v2-sregTM predicts that BiAsSe (space group Pnma, #62) has an electronic DOS in a window of about ±0.4 eV centered on the Fermi energy of 0.088 states/eV per atom.
GGA-PBEsol gives In5P2As3 (space group I-4m2) a volume of 27.1 Å^3/atom.
PET-OMat-S (machine-learned potential) gives Pb<sub>4</sub>GeSe<sub>2</sub>Te<sub>3</sub> (space group I4mm, #107) (remark: without LO-TO splitting) a maximum zone-center phonon frequency (no LO-TO splitting) of 147 cm⁻¹.
r²SCAN predicts that SrAg<sub>6</sub>As<sub>2</sub> (space group P4/mmm, #123) (at 6 GPa) has a volume of 18.8 Å^3/atom.
GGA-PBEsol gives ordered Ga<sub>0.5</sub>Al<sub>0.5</sub>Bi (space group Pmm2, #25) (-3% biaxial strain in the (001) plane) (remark: doubtful) an E(ε) − E(0) of 11.64 meV per atom.
MACE-MPA-0+D3(BJ) (machine-learned potential) gives SrCa2Sc4O9 (space group R32) a lowest q = 0 optical phonon frequency ν<sub>opt</sub> (minus sign if imaginary) of 11.81 cm⁻¹.
HISS+SOC gives ordered Cs<sub>1.5</sub>Rb<sub>0.5</sub>Se (space group Fmmm, #69) (remark: doubtful: it includes the strain energy of another functional's geometry) an energy relative to the P-4m2 ordering of -0.864 meV per atom.
TASK predicts that Ba3ZnN2O (space group P4/mmm) (remark: doubtful) has a hole conductivity effective mass (directional harmonic mean) of 0.682 m₀.
r2SCAN+D3(BJ) predicts that ordered SnS<sub>0.5</sub>Se<sub>1.5</sub> (space group Cm, #8) (on the lattice of Ge2SSe3) has a theoretical energy gap of 1.56 eV.
HSE gives NiPtTe<sub>10</sub> (space group C2/m, #12) (-2% biaxial strain in the (001) plane) an electronic DOS in a window of about ±0.4 eV centered on the Fermi energy of 0.288 states/eV per atom.
MACE-MPA-0 (machine-learned potential) predicts that Zr<sub>8</sub>Co<sub>3</sub>Cu (space group C222, #21) (-0.5% biaxial strain in the (010) plane) has an E(ε) − E(0) of 0.355 meV per atom and an average in-plane normal stress (+ tensile, − compressive) of -0.608 GPa.
HSE gives Ni<sub>3</sub>CuAl<sub>2</sub> (space group P3m1, #156) a volume of 12.0 Å^3/atom.
r2SCAN+D3(BJ) predicts that C16H12N8O2 (space group P-1) has a unit-cell edge length a of 5.318 angstrom, a c lattice constant of 9.272 angstrom, a volumetric mass density of 1.599 g/cm^3 and a mean nearest-neighbour (NN) spacing of 1.167 angstrom.
PBEsol+DMFT predicts that Mg<sub>2</sub>RhAl<sub>3</sub> (space group R-3m, #166) (at 10 GPa) has a highest long-lived on-site d-electron moment in the paramagnetic (PM) phase of 0.024 μ_B, a maximum equal-time d-shell moment of 1.026 μ_B and a QP mass enhancement of 1.017.
GGA-PBEsol gives HfZrV<sub>4</sub>Mo<sub>2</sub>C<sub>6</sub> (space group Pm, #6) a volume of 11.0 Å^3/atom.
LDA predicts that ScTiO3 (space group Pmn21) (remark: doubtful: it includes the strain energy of another functional's geometry) has a formation energy of -3.55 eV/atom.
r²SCAN gives AgCu (space group P4/mmm) (+2% uniaxial strain along [100], other dimensions held) an electronic DOS in a window of about ±0.2 eV centered on the Fermi energy of 0.277 states/eV per atom, an E(ε) − E(0) of 3.030 meV per atom and a σ<sub>uniaxial</sub> (tensile > 0) of 3.512 GPa.
r2SCAN+D3(BJ) predicts that SbS2H (space group R3m) has a volume of 15.8 Å^3/atom.
PET-MAD-S 1.6 (machine-learned potential) predicts that CsHgTlCl<sub>6</sub> (space group P312, #149) (+3% uniaxial strain along [11-20]) has a volume of 35.6 Å^3/atom.
r²SCAN gives chalcopyrite magnesium germanium arsenide (+1.2% biaxial strain in the (100) plane) a volume of 24.9 Å^3/atom.
MS-B86bl gives Ti<sub>2</sub>ZrSe<sub>2</sub>Te<sub>4</sub> (space group P3m1, #156) (+1.6% biaxial strain in the (0001) plane, other dimensions held) an electronic DOS in a window of about ±0.2 eV centered on the Fermi energy of 0.523 states/eV per atom.
GGA-PBEsol gives lanthanum fluorosulfide (space group P4/nmm, #129) (-0.5% biaxial strain in the (001) plane) a relative change in the (001) interplanar spacing of 0.524 %.
LDA predicts that FePS<sub>4</sub> (space group C2/m, #12) has a magnetization M of 0.16 μB per atom.
optB86b-vdW predicts that InBi<sub>4</sub>Se<sub>7</sub> (space group P-3m1, #164) (+2% biaxial strain in the (0001) plane) (remark: doubtful: the average over energy may be far from the value at the Fermi level itself, and can even change the other way) has an electronic DOS in a window of about ±0.4 eV centered on the Fermi energy of 0.252 states/eV per atom.
PET-OMAD-S (machine-learned potential) gives Ca<sub>4</sub>ZnCu<sub>5</sub>Sn<sub>2</sub> (space group Amm2, #38) a lowest q = 0 optical phonon frequency ν<sub>opt</sub> (minus sign if imaginary) of 74.77 cm⁻¹.
r²SCAN gives NaLaHf<sub>2</sub>O<sub>6</sub> (space group R3, #146) a formation energy of -3.51 eV/atom.
LAK gives rhombohedral double perovskite Ba<sub>2</sub>BiTaO<sub>6</sub> a photon energy at which the absorption coefficient reaches 10 μm⁻¹ of 3.861 eV, a R(589 nm) of 15.47 %, a n at 589 nm of 2.297, a k at 589 nm of 0.000, a n at 193 nm of 2.022 and a k at 193 nm of 1.605.
WC predicts that RuCuPtAl (space group F-43m, #216) has an average Fermi velocity of 2.411 10⁵ m/s and a DOS spin polarization near E<sub>F</sub> of -12.45 %.
r2SCAN+rVV10 predicts that Pb<sub>4</sub>Bi<sub>4</sub>Se<sub>5</sub>Te<sub>5</sub> (space group Pm, #6) (+0.8% biaxial strain in the (001) plane) has a unit-cell edge length a of 7.596 angstrom, a unit cell dimension b of 4.392 angstrom, a c lattice constant of 17.26 angstrom, a volumetric mass density of 7.780 g/cm^3, a mean nearest-neighbour (NN) spacing of 3.027 angstrom and a min. Bi–1NN distance of 2.861 angstrom.
BLYP gives Al<sub>8</sub>Pb (space group I4/mmm, #139) an electronic DOS in a window of about ±0.2 eV centered on the Fermi energy of 0.417 states/eV per atom.
r²SCAN predicts that TiAl3-type VPt<sub>3</sub> has a magnetization M of 0.26 μB per atom. Measurements on it find a saturation moment per atom of 0.025 μB (4.2 K, high-field magnetization to 150 kOe).
GGA-PBEsol gives Mg4S2SeTe (space group P3m1) (+2% biaxial strain in the (0001) plane, other dimensions held) (remark: without LO-TO splitting) a maximum zone-center phonon frequency (no LO-TO splitting) of 343 cm⁻¹.